When zinc-blende mercury selenide (biaxial ε∥ = +1.2%, (001) plane) is calculated with Stillinger-Weber (force field) (remark: without LO-TO splitting), the highest optical phonon frequency at Γ is 215 cm⁻¹. In experiments on unstrained HgSe (F-43m), the highest zone-centre phonon is 133 cm⁻¹ (90 K, Raman scattering).

We ran PET-MAD-S 1.6 (machine-learned potential) on monoclinic TiPt3Si3Ge in #6 (remark: without LO-TO splitting) and found that its highest optical phonon frequency at Γ is 380 cm⁻¹.

When zinc-blende indium antimonide (under uniaxial strain of -2% in the [001] direction) is calculated with PBE+D3(BJ) (remark: without LO-TO splitting), the highest optical phonon frequency at Γ is 175 cm⁻¹. Experiment gives unstrained InSb (zincblende, F-43m) a highest zone-centre phonon of 179.6 cm⁻¹ (300 K, polarized micro-Raman).

When 3C-silicon carbide (under uniaxial strain of -3% in the [110] direction) is calculated with DFT-PBE (remark: without LO-TO splitting), the highest optical phonon frequency at Γ is 805 cm⁻¹. Experimentally, unstrained SiC (3C (zinc blende), F-43m) has a highest zone-centre phonon of 797.5 cm⁻¹ (292 K, FTIR reflectance).